Ta2C in R-3m by PBEsol → cell volume per atom 13.7 A^3/atom [measured: Ta2C (P-3m1): volume 13.77 Å³/atom (293 K, diffraction)]
Zr4PbGe in Imma by LDA → cell volume per atom 20.7 A^3/atom
Ba2CoAgC in P4/mmm, at 3 GPa by MACE-MPA-0 (machine-learned potential) → cell volume per atom 24.0 A^3/atom
GaAlP2 in I-42d by r2SCAN+D4 → cell volume per atom 20.2 A^3/atom
Ru2NiGa3 in P4/mmm by r2SCAN → cell volume per atom 13.0 A^3/atom
ZrNb2N3 in P-6m2 by BLYP → cell volume per atom 11.6 A^3/atom
Sr4CaCdO6 in C2/m by r2SCAN → cell volume per atom 15.8 A^3/atom
tetragonal LaSeF by rev-vdW-DF2 → cell volume per atom 20.8 A^3/atom
RhGeO4 in Cmmm, +2% uniaxial strain along [010] by vdW-DF3-opt1 → cell volume per atom 10.1 A^3/atom
SiC in P3m1, +1.5% biaxial strain in the (11-20) plane by Tersoff (force field) → cell volume per atom 10.3 A^3/atom [measured: unstrained SiC (R3m): volume 10.33 Å³/atom (diffraction)]
HgBiAs in P3m1 by HSE06 → cell volume per atom 29.4 A^3/atom
Zr4AuCu in Cmmm by PBEsol → cell volume per atom 19.7 A^3/atom
HfZrMoAu in P4mm by vdW-DF3-opt1 → cell volume per atom 18.5 A^3/atom
Ga3P2As in P3m1 by GFN1-xTB (tight binding) → cell volume per atom 23.0 A^3/atom
B19 MoIr in Pmma, -2% uniaxial strain along [001] by HSE06 → cell volume per atom 14.3 A^3/atom [measured: unstrained MoIr (Pmma): volume 14.64 Å³/atom (diffraction)]
WHfS2Se2 in R3m by SCAN+rVV10 → cell volume per atom 21.1 A^3/atom